Computed values

formula; space group; case; theory; remark; result; experiment
Cs3GaI4; R3m, #160; no spin; r²SCAN+rVV10; -; calculated lowest direct bandgap 3.16 eV; -
yttrium thiophosphate (YPS4); C2/m, #12; -; r²SCAN+rVV10; -; calculated lowest direct bandgap 1.99 eV; -
rock salt strontium selenide; -; -; HSE06 hybrid DFT; -; "calculated lowest direct bandgap 3.74 eV; calculated electronic band gap Eg with SOC included 2.95 eV"; smallest direct gap 4.47 eV (NaCl type, single crystal, 2 K, direct gap at X point), band gap 3.81 eV (NaCl type, single crystal, 2 K, indirect, X conduction band to Gamma valence band)
cadmium iodate (Cd(IO3)2); Fdd2, #43; -; r²SCAN+rVV10; -; calculated lowest direct bandgap 4.07 eV; -
sodium hexachlorohafnate (Na2HfCl6); R-3, #148; -; HSE06 hybrid DFT; -; calculated lowest direct bandgap 5.57 eV; -
Li4Be2CO2; R-3m, #166; -; r2SCAN meta-GGA; -; calculated lowest direct bandgap 4.24 eV; -
Sr3Zr2O7; I4/mmm, #139; -; HSE06 hybrid DFT; -; calculated lowest direct bandgap 5.03 eV; -
AlMoReO8; Cm; -; r2SCAN meta-GGA; -; calculated lowest direct bandgap 3.50 eV; -
BaSbO2Cl; P4/nmm, #129; -; HSE06 hybrid DFT; -; calculated lowest direct bandgap 2.55 eV; -
Ac2TeS2; P-3m1; -; HSE06 hybrid DFT; -; calculated lowest direct bandgap 3.39 eV; -
LuSc4N5; R-3m, #166; -; HSE06 hybrid DFT; -; calculated lowest direct bandgap 1.86 eV; -
La3Si6N11; P4bm, #100; -; HSE06 hybrid DFT; -; calculated lowest direct bandgap 4.28 eV; -
cotunnite-type thorium oxide; -; -; HSE06 hybrid DFT; -; "calculated lowest direct bandgap 5.10 eV; density 10.76 g/cm³; E_compound − E_competing phases 148 meV/atom"; ThO2 (Fm-3m): optical gap 6.0 eV (approximate value), density 10.03 g/cm³ (given as specific gravity)
InO(OH); Pmn21; -; HSE06 hybrid DFT; -; calculated lowest direct bandgap 3.53 eV; optical gap 3.7 eV (at an unstated temperature, by diffuse reflectance, on a powder)
Cu2As4S3Cl2; P2_1/m, #11; -; HSE06 hybrid DFT; -; calculated lowest direct bandgap 2.63 eV; -
thortveitite-type In2Ge2O7; C2/m; -; r2SCAN meta-GGA; -; calculated lowest direct bandgap 2.75 eV; band gap 4.43 eV
SrPdF4; I4/mcm, #140; -; HSE06 hybrid DFT; -; calculated lowest direct bandgap 3.61 eV; -
CuAl2Te3I; Cm, #8; -; HSE06+D3; -; "calculated lowest direct bandgap 2.02 eV; density 5.08 g/cm³; E_compound − E_competing phases 27 meV/atom"; -
bismuth oxysulfide (Bi2O2S); Pnnm, #58; -; HSE06 hybrid DFT; -; calculated lowest direct bandgap 2.04 eV; -
NaCaErF6; P3, #143; -; r2SCAN meta-GGA; 4f levels left out; calculated lowest direct bandgap 8.59 eV; -
thallium oxychloride (TlOCl); C2/m, #12; -; HSE06 hybrid DFT; -; calculated lowest direct bandgap 1.88 eV; -
CaTm2S4; Imma, #74; -; r2SCAN meta-GGA; 4f levels left out; calculated lowest direct bandgap 1.77 eV; -
potassium bromate (KBrO3); P2_13, #198; -; r2SCAN meta-GGA; -; calculated lowest direct bandgap 5.33 eV; -
ZnBeTe2; Pmc2_1, #26; -; HSE06 hybrid DFT; -; "calculated lowest direct bandgap 2.71 eV; density 5.36 g/cm³"; -
ε-bismuth trioxide; -; -; HSE06 hybrid DFT; -; calculated lowest direct bandgap 3.27 eV; Bi2O3 (β, tetragonal, P-421c): band gap 2.58 eV
B2SeS; R-3m, #166; -; HSE06 hybrid DFT; -; calculated lowest direct bandgap 3.66 eV; -
CdCl2; R-3m; -; HSE06+D3; -; "calculated lowest direct bandgap 5.12 eV; density 4.16 g/cm³"; band gap 6.4 eV (single crystal, near-normal-incidence reflectance), density 4.047 g/cm³ (hexagonal, 298 K)
alpha-NaAlO2; R-3m; -; HSE06 hybrid DFT; -; calculated lowest direct bandgap 6.86 eV; -
TlBiO2(NO3)2; P222_1, #17; -; HSE06 hybrid DFT; -; calculated lowest direct bandgap 2.60 eV; -
cubic perovskite lithium barium hydride; -; -; HSE06 hybrid DFT; -; calculated lowest direct bandgap 3.65 eV; -
BaYCuTe3; Cmcm, #63; -; HSE06 hybrid DFT; -; calculated lowest direct bandgap 1.51 eV; -
AgCdSb2O7; R3m, #160; -; r2SCAN meta-GGA; -; calculated lowest direct bandgap 0.53 eV; -